When gallium(II) sulfide (GaS) in C2/m, monoclinic is calculated with r2SCAN+D3(BJ), the atomic volume is 21.7 Å^3/atom. Experimentally, GaS (P63/mmc) has a volume of 21.57 Å³/atom (diffraction).
We ran DFT-PBEsol on ordered LaZn$_{0.5}$Cd$_{0.5}$ in Pmm2, orthorhombic and found that its atomic volume is 26.0 Å^3/atom.